rutile RhO2, under uniaxial strain of +2.25% in the [110] direction, other dimensions fixed by r²SCAN => mean density of states in a window of roughly ±0.2 eV centred on EF 0.618 states/eV per atom
zirconium aluminum carbide (Zr5Al2C3) (R-3m) by GGA-PBEsol => mean density of states in a window of roughly ±0.2 eV centred on EF 0.289 states/eV per atom
ordered Hf0.6Ti0.4N (R-3m) by rev-vdW-DF2 => mean density of states in a window of roughly ±0.2 eV centred on EF 0.356 states/eV per atom
intermetallic Pt2Cu3Al5 (P4/mmm), +1.5% biaxial strain parallel to (001), zero out-of-plane strain by LDA (remark: doubtful) => mean density of states in a window of roughly ±0.2 eV centred on EF 0.327 states/eV per atom
intermetallic AuAl (P4/mmm), same cell size and shape as AuIn by GGA-PBEsol => mean density of states in a window of roughly ±0.2 eV centred on EF 0.309 states/eV per atom, mean carrier speed at the Fermi energy 11.61 10⁵ m/s
intermetallic RuCoSn2 (P2_1), +1% biaxial strain parallel to (010), zero out-of-plane strain by GGA-PBE (remark: doubtful) => mean density of states in a window of roughly ±0.2 eV centred on EF 0.504 states/eV per atom, spin polarization around the Fermi energy -47.63 %
tantalum sulfide (TaS2), free-standing 2D crystal, in-plane εxx = εyy = +1% by MS2 => mean density of states in a window of roughly ±0.2 eV centred on EF 0.764 states/eV per atom, elastic strain energy 3.164 meV per atom, mean in-plane 2D stress (positive = tensile) 1.620 N/m
hexagonal close-packed Ta by LDA => mean density of states in a window of roughly ±0.2 eV centred on EF 1.252 states/eV per atom
intermetallic PdNiZn2 (P4/mmm), +0.8% strain applied along the [110] axis by GGA-PBEsol => mean density of states in a window of roughly ±0.2 eV centred on EF 0.404 states/eV per atom, mean carrier speed at the Fermi energy 5.900 10⁵ m/s
ordered Hf0.5Zr0.5Mo2 (F-43m), 5 GPa by r2SCAN+D3(BJ)-ATM+SOC => mean density of states in a window of roughly ±0.2 eV centred on EF 0.497 states/eV per atom
CsCl-type AuZn by revPBE => mean density of states in a window of roughly ±0.2 eV centred on EF 0.233 states/eV per atom
nickel gallium arsenide (Ni2GaAs) (Pmn2_1), -1% strain applied along the [010] axis by LDA => mean density of states in a window of roughly ±0.2 eV centred on EF 0.404 states/eV per atom
thallium bismuth molybdenum oxide (TlBiMo2O6) (Pmm2), +3% biaxial strain parallel to (100), zero out-of-plane strain by rev-vdW-DF2 => mean density of states in a window of roughly ±0.2 eV centred on EF 0.335 states/eV per atom, mean in-plane stress σ∥ (positive = tensile) 10.22 GPa
gold chloride (Au2Cl3) (R-3c) by GGA-PBEsol => mean density of states in a window of roughly ±0.2 eV centred on EF 0.927 states/eV per atom
ordered PtGe0.5Si0.5 (Pmn2_1) by WC => mean density of states in a window of roughly ±0.2 eV centred on EF 0.251 states/eV per atom
tantalum tungsten carbide (TaWC2) (P4/mmm) by r²SCAN => mean density of states in a window of roughly ±0.2 eV centred on EF 0.382 states/eV per atom, mean carrier speed at the Fermi energy 8.796 10⁵ m/s
L12 Ni3Al, +1.6% strain applied along the [001] axis by GGA-PBEsol => mean density of states in a window of roughly ±0.2 eV centred on EF 0.914 states/eV per atom, mean carrier speed at the Fermi energy 2.374 10⁵ m/s, spin polarization around the Fermi energy -38.58 %, maximum site-projected spin moment 0.237 μ_B, elastic strain energy 1.188 meV per atom, σ_uniaxial (tensile > 0) 2.269 GPa [experiment: unstrained Ni3Al (cubic Cu3Au type (L1_2), Pm-3m): ordered moment = 0.075 μB (for Ni, magnetisation)]
intermetallic Ru5Pt3 (Pmm2), -2% strain applied along the [100] axis by GGA-PBE => mean density of states in a window of roughly ±0.2 eV centred on EF 1.206 states/eV per atom, elastic strain energy 6.982 meV per atom, σ_uniaxial (tensile > 0) -7.987 GPa
intermetallic ReCuZnAl (P4mm), 8 GPa by GGA-PBEsol => mean density of states in a window of roughly ±0.2 eV centred on EF 0.726 states/eV per atom, mean carrier speed at the Fermi energy 4.300 10⁵ m/s
niobium platinum nickel silicide (Nb2PtNiSi2) (R-3m), same cell size and shape as Nb2CoNiSi2 by vdW-DF-cx => mean density of states in a window of roughly ±0.2 eV centred on EF 0.717 states/eV per atom
intermetallic PtCdPb (Imma) by LDA => mean density of states in a window of roughly ±0.2 eV centred on EF 0.377 states/eV per atom
barium iron vanadium oxide (Ba2FeVO6) (Pmm2) by r²SCAN => mean density of states in a window of roughly ±0.2 eV centred on EF 0.178 states/eV per atom, spin polarization around the Fermi energy -24.86 %, maximum site-projected spin moment 3.580 μ_B
In3Ni2 (P-3m1) by r²SCAN => mean density of states in a window of roughly ±0.2 eV centred on EF 0.320 states/eV per atom
tetragonal Pt2Si, +1% strain applied along the [001] axis by LDA => mean density of states in a window of roughly ±0.2 eV centred on EF 0.237 states/eV per atom, mean carrier speed at the Fermi energy 11.04 10⁵ m/s, elastic strain energy 0.796 meV per atom, σ_uniaxial (tensile > 0) 1.788 GPa
strontium aluminum lead oxide (SrAl2PbO6) (P4/mmm), same cell size and shape as BaAl2PbO6 by r2SCAN+rVV10 (remark: doubtful: the average over energy may be far from the value at the Fermi level itself, and can even change the other way) => mean density of states in a window of roughly ±0.2 eV centred on EF 0.540 states/eV per atom
Cu2NF (P-4m2) by GGA-PBE => mean density of states in a window of roughly ±0.2 eV centred on EF 0.309 states/eV per atom, mean carrier speed at the Fermi energy 3.676 10⁵ m/s
lead vanadium tin oxide (PbV2SnO6) (Fm-3m) by AM05 => mean density of states in a window of roughly ±0.2 eV centred on EF 0.350 states/eV per atom, spin polarization around the Fermi energy 9.07 %, maximum site-projected spin moment 0.281 μ_B
intermetallic TlGaBi2 (P4/mmm), under biaxial strain of +1% in the (001) plane by optB86b-vdW (remark: doubtful) => mean density of states in a window of roughly ±0.2 eV centred on EF 0.441 states/eV per atom, mean carrier speed at the Fermi energy 6.289 10⁵ m/s
zirconium tin selenide (ZrSnSe4) (P-4m2) by GGA-PBEsol => mean density of states in a window of roughly ±0.2 eV centred on EF 0.208 states/eV per atom
sodium molybdenum oxide (NaMoO2) (R-3m) by LDA => mean density of states in a window of roughly ±0.2 eV centred on EF 0.259 states/eV per atom, mean carrier speed at the Fermi energy 6.674 10⁵ m/s
barium titanium tin sulfide (BaTi2SnS6) (P4/mmm), 0.5 GPa by GGA-PBE (remark: doubtful) => mean density of states in a window of roughly ±0.2 eV centred on EF 0.248 states/eV per atom
rock-salt TiN (Fm-3m) by GGA-PBE => mean density of states in a window of roughly ±0.2 eV centred on EF 0.425 states/eV per atom, Voigt–Reuss–Hill shear modulus 183.5 GPa, E_VRH 450.5 GPa, elastic stiffness coefficient c11 568.6 GPa, elastic stiffness coefficient c12 129.6 GPa, elastic stiffness coefficient c44 162.7 GPa [experiment: shear modulus = 173 GPa (Brillouin scattering), Young's modulus = 440 GPa, C11 = 625 GPa (cubic), C12 = 171 GPa (cubic), C44 = 163 GPa (cubic)]